Simulation summary

clean Si-Co-Si trilayer-terminated CoSi₂(111), Zn atom (in CH3Zn; bonded to C, and to Co of the surface) of reacted ZnMe2 (split into CH3Zn (on Co) and CH3 (on Si)), θ = 0.91 nm⁻² by r2SCAN on r2SCAN+rVV10 geometries (remark: other products may be lower) => initial-state Bader charge of Zn (no core hole) 0.58 e, Zn Bader charge (core-hole state, incl. hole charge) 0.90 e, adsorbate's uptake of Bader electrons in response to core ionisation (overstates the charge transfer) 0.69
Mo on Cu's site in amorphous Cu50Zr50, mean over sites by r²SCAN (remark: a learned potential made the glass) => QTAIM charge of Mo -1.54 e, Bader volume of Mo 23.8 Å³, m_Mo 0.0 Bohr magnetons, nearest-neighbor distance of Mo 2.56 Å
amorphous Al2O3 with 7.2 OH per nm², reaction O-H* + RuCp2 → O-Ru(C5H5)* + CpH (RuCp2 = bis(cyclopentadienyl)ruthenium), 1.11 nm² cell, gas at 10 Pa by transition-state theory on HSE06-D3(BJ)//r2SCAN+rVV10 (remark: not checked against measurements; one patch of a glass that a learned potential made; the slab has a lower form) => Arrhenius activation energy of the gaseous product's desorption step, 250 °C 0.61 eV, log10 of the first-order rate constant for desorption of the gaseous product in s⁻¹ at 250 °C 12.7
H interstitial in amorphous Ga-Zn-O (Ga:Zn = 1:2), sample #2, 156 atoms by HSE06 (relaxed in HSE06) (remark: a learned potential made the glass; not checked against measurements; the RPA puts such levels lower in energy) => (+1/-1) CTL below the CBM (minimum-energy site for each charge, hydridic H only at -1) -0.77 eV, E_CBM − ε(+1/-1), each charge state in its own ground-state site -0.62 eV
Si:HfO₂ (monoclinic P21/c, 12.5% cation substitution, dopants clustered on adjacent sites), fully relaxed Hf₂₈Si₄O₆₄ supercell by LDA (remark: not checked against measurements; the monoclinic phase is strongly distorted) => computed band-gap energy (counting any defect levels) 3.6 eV
HfO2 (Pca21), C on O's site next to interstitial H, charge -1, at a 4-fold site of O, C1 symmetry, atom: the defect's H, with 1 C and 3 Hf as neighbours by r²SCAN => on-site force constant along the stiffest axis (all other atoms fixed) 30.6 eV/Å², on-site force constant along the intermediate principal axis (all other atoms fixed) 3.82 eV/Å², on-site force constant along the softest direction (all other atoms fixed) 1.98 eV/Å², harmonic zero-point energy difference (H minus D) 82 meV
bare Si(100), with buckled dimers (p(2×2)), gain peak (mostly the umbrella of CH3 bonded to Si) in the infrared difference spectrum (after less before, reacting groups only, field normal to the surface, 20 cm-1 line width) of the step SiMe3(NMe2) → SiMe3* + NMe2*, 1.2 nm² cell by r2SCAN+rVV10 (remark: the product may have lower forms) => ω_harm 1248 cm^-1
clean Mo(110), Cl atom (in Cl2Ti; bonded to Ti, and to 3 Mo of the surface) of the adsorbed product of the step TiCl3* → TiCl2* + Cl* (earlier: TiCl4 dissociates at its bond to Cl), θ = 0.89 nm⁻² by PBEsol ΔSCF on r2SCAN+rVV10 geometries (remark: its lab check passed, but had no case like this; the product may have lower forms) => Cl 2p3/2 binding energy (referenced to the Fermi level, calibrated to one measured line) 199.89 eV
fragmentation of an isolated AlF(OH)₂ molecule into AlF(OH)⁻ and OH upon electron attachment by PBE0-D3(BJ)//ωB97X-D3(BJ) (remark: not checked against measurements) => E_th (thermochemical, 0 K) 3.66 eV
bare cubic TaN(100), distorted, bis(2,4-dimethylpentadienyl)ruthenium adsorbed, 1.54 nm² surface unit cell by optB88-vdW//r2SCAN+rVV10 (remark: not checked against measurements; includes a rearrangement of the surface; its electronic state is in doubt; the adsorbed molecule has a nearly broken bond; the ideal slab's distortion is peculiar to this cell) => ΔE_ads for the molecularly adsorbed state (negative = stable) -4.24 eV
gas-phase dissociative electron attachment e⁻ + C6H5F → Ph + F⁻, parent molecule: fluorobenzene by ωB97M-V//ωB97X-D3(BJ) (remark: not checked against measurements) => E_th (thermochemical, 0 K) 2.18 eV
CaNi2Si2 (I4/mmm) by r²SCAN => a-axis length 3.9611 Å, unit cell dimension c 9.6457 Å [experiment: a = 3.987, c = 9.672 Å (diffraction)]
dissociation of adsorbed AlH(CH₃)Cl into adsorbed Al(CH₃)Cl and H on the Al/Rh-terminated RhAl(110) surface by RPBE//rev-vdW-DF2 => forward activation barrier from the adsorbed reactant 0.04 eV, transition-state level on the energy profile, with the gas-phase reactant as zero -1.84 eV
tungsten carbide (P6̄m2, No. 187), isolated 1.26 nm thick (101̄0) slab, [12̄10] transport at 300 K, 10 atomic planes, top and bottom surfaces differ, upper one terminated by C by PBEsol on rescaled r2SCAN geometries (remark: not checked against measurements; functionals differ widely on its moments) => width-normalised Sharvin conductance G_Sh/W 12.4 G₀/nm, ballistic conductance normalised to cross-sectional area 0.767 ×10¹⁵ S/m², ballistic conductance per unit area relative to bulk 2.53, CRTA conductivity divided by the bulk value at identical τ 2.52
gaseous ZrCl3(OEt)⁻, doublet, anion of: trichloro(ethoxo)zirconium by ωB97X-D3(BJ) => zero-point energy 1.988 eV
bare Ru(0001), reaction Hf(NEtMe)4 → C12H31HfN4* + H* (by C-H scission; Hf(NEtMe)4 = tetrakis(ethylmethylamido)hafnium) at a full inhibitor layer of acetylacetone (enol) (bound by Hacac → C5H7O2* + ½ H2; 2.5 per nm²), 1.57 nm² cell, gas at 10 Pa by transition-state theory on rev-vdW-DF2//r2SCAN+rVV10 (remark: not checked against measurements; an unconfirmed saddle; the inhibitors move aside, over an unknown barrier; with estimated vibrations) => base-10 logarithm of the unimolecular rate constant from the adsorbed state in s⁻¹ at 250 °C -5.4
L12 NbZn₃ (Pm3̄m, No. 221) by r²SCAN (remark: not checked against measurements) => Nb s-state weight in the summed PDOS at E_F 1 %, Nb p-orbital share of the PDOS at E_F 1 %, Nb d contribution to the projected density of states at the Fermi level 77 %, Zn s-state weight in the summed PDOS at E_F 1 %, Zn p-orbital share of the PDOS at E_F 17 %, Zn d contribution to the projected density of states at the Fermi level 3 %
(Be, Ti)-codoped w-AlN with Be on 8.33% and Ti on 8.33% of cation sites, zero pressure, one Al₄₀Be₄Ti₄N₄₈ SQS by HSE06 => v_L along c at constant D 10.38 km s⁻¹
Ir (Fm-3m), Pb on Ir's site at the intrinsic stacking fault on (111) by PBEsol on r2SCAN geometries (remark: not checked against measurements) => segregation energy at the site closest to the fault plane (negative = bound) -0.280 eV
N occupying a lattice O site in a metal/oxide/metal stack of monoclinic HfO₂(010) with Mo(110) contacts and a surplus of 5.6 O atoms per nm², distance to the outermost electrode plane 1.7 Å, interface 1, neighbours: 2 Hf, 1 Mo, sheet density 9.4×10¹³ cm⁻² by PBEsol (remark: one site in one model; not checked against measurements) => defect formation energy for electrons exchanged with the electrode Fermi level, with respect to N₂ and O₂ molecules 2.88 eV
tetragonal Hf₀.₅Zr₀.₅O₂ in P42/nmc with Gd at 6.25% and Si at 3.12% of the cation sites and O vacancies at 1.56% of the O sites for charge neutrality, zero pressure, one Zr₁₅Hf₁₄Gd₂SiO₆₃ SQS by HSE06 on r2SCAN+rVV10 geometries (remark: not checked against measurements; 4f levels left out) => computed band-gap energy (counting any defect levels) 5.8 eV
the reaction RhCl3* + Zn* → RhCl2* + ZnCl* on Rh(111) by r2SCAN+rVV10//rev-vdW-DF2 (remark: the same calculation in rev-vdW-DF2 missed its lab check; the slab's lower magnetic state isn't used) => E_a relative to separately adsorbed reactants 0.05 eV
scandium trialuminide (Pm3̄m, No. 221), silicon diffusing by the vacancy mechanism, substitutional on the Al site, paired with V_Al by RPBE on r2SCAN geometries (remark: the same calculation in r2SCAN missed its lab check) => activation energy of diffusion at a fixed vacancy concentration 0.84 eV
amorphous In-Ga-Zn oxide (In:Ga:Zn = 10:1:1), In atom (bonded to 6 O; to 5 O without the defect; 3.76 Å from the defect) at interstitial H (charge -1; as a hydroxyl; nearest metals In at 2.6 Å, In at 2.6 Å, In at 2.8 Å, In at 2.9 Å and In at 3.0 Å) by LAK on r2SCAN geometries (remark: such values missed their lab check, which had only other elements; a learned potential made the glass; it may ionize in a larger cell; metals trap two of the electrons, and in HSE06 such forms are almost never as stable as charge +1; includes a lasting rearrangement of the glass) => nuclear quadrupole interaction constant C_Q(¹¹⁵In) 107 MHz